Simulation summary

Task: estimate the rev-vdW-DF2 result for HfGeTe4 (Cmc21).
Answer: calculated band-gap energy 0.2 eV
As measured, it has a band gap of 0.6 eV (UV-vis-NIR absorption).

Task: estimate the r²SCAN result for Na2LiCu3N2 (C2/m).
Answer: calculated band-gap energy 0.5 eV

Q: What does DD-r2SCANH with spin-orbit coupling give for NaTa(BO3)2 (R-3)?
A: The calculated band-gap energy is 7.4 eV.

Task: estimate the HSE06 result for TlPd3O4 (Fm-3m).
Answer: calculated band-gap energy 2.6 eV

Q: What does r²SCAN give for TiTaIrPt5 (P4/mmm)?
A: The calculated band-gap energy is 0.0 eV.

Q: What does HSE06 give for Ba2HgO3 (Immm)?
A: The calculated band-gap energy is 1.1 eV.

Q: What does r²SCAN give for NbGaGe (Cmcm)?
A: The calculated band-gap energy is 0.0 eV.

Task: estimate the HSE06 result for chalcopyrite zinc tin diphosphide (I-42d).
Answer: calculated band-gap energy 1.7 eV
Measurements on it find a band gap of 1.45 eV (298 K).

Q: What does G0W0 with spin-orbit coupling give for Cs2RbKI4 (Pmm2)?
A: The calculated band-gap energy is 5.9 eV.

Q: What does HSE06 give for caesium silver bismuth chloride double perovskite (Fm-3m)?
A: The calculated band-gap energy is 2.8 eV.
In experiments on it, the band gap is 2.77 eV (cubic double perovskite, powder, optical absorption).

Task: estimate the DD-r2SCANH with spin-orbit coupling result for TlOH (thallium hydroxide) (P21).
Answer: calculated band-gap energy 2.5 eV

Q: What does HSE06 give for Rb2W4O13 (P2)?
A: The calculated band-gap energy is 3.3 eV.

Q: What does HSE06 give for Mg2Cd2Nb2O9 (P-3c1)?
A: The calculated band-gap energy is 3.9 eV.

Q: What does r2SCAN+rVV10 give for K2RhP2 (Cmcm)?
A: The calculated band-gap energy is 0.0 eV.

Task: estimate the r²SCAN result for Li2AuPS4 (P1).
Answer: calculated band-gap energy 2.2 eV

Q: What does rev-vdW-DF2 give for PbY2Br4Cl4 (C2/m)?
A: The calculated band-gap energy is 3.1 eV.

Task: estimate the HSE06 result for Ba2SrTeO6 (R-3).
Answer: calculated band-gap energy 5.4 eV

Task: estimate the r²SCAN result for Rb3VO(CO3)(O2)2 (Cm).
Answer: calculated band-gap energy 2.7 eV

Task: estimate the HSE06 result for TlAlO2 (R32).
Answer: calculated band-gap energy 3.5 eV

Q: What does an optimally tuned hybrid with spin-orbit coupling give for CuAu-type InGaP2?
A: The calculated band-gap energy is 1.8 eV.
As measured, InGaP2 (phase not stated) has a band gap of 1.83 eV (p-type layer in tandem cell).

Task: estimate the r²SCAN result for MgNi3Be2 (P4/mmm).
Answer: calculated band-gap energy 0.0 eV

Q: What does r2SCAN+rVV10 give for TlAgSe (Pnma)?
A: The calculated band-gap energy is 0.9 eV.

Q: What does HSE06 give for DyCl3 (dysprosium trichloride) (C2/m) (remark: 4f levels left out)?
A: The calculated band-gap energy is 6.0 eV.

Task: estimate the GW (G₀W₀@r2SCAN) result for KZnVO4 (Cc).
Answer: calculated band-gap energy 6.0 eV